formula, symmetry, case, method, remark, highest-frequency Γ mode without LO–TO splitting [1/cm], expt.
ordered Sn0.5Ge0.5Se, -, "nanosheet, uniaxially strained in-plane by +1.6%, normal to a shortest lattice vector", CHGNet 0.3.0 (machine-learned potential), without LO-TO splitting, 175, -
chalcopyrite As2GeZn, -, under uniaxial strain of +0.5% in the [001] direction, PET-OMat-S (machine-learned potential), without LO-TO splitting, 257, unstrained As2GeZn (I-42d): highest zone-centre phonon = 276 cm⁻¹ (room-temperature micro-Raman)
cubic Ba4HfO12Sn3, Im-3m, -, SevenNet-0 (machine-learned potential), without LO-TO splitting, 714, -
tetragonal CaO6Sn2Sr, I-42m, -, GGA-PBE, without LO-TO splitting, 716, -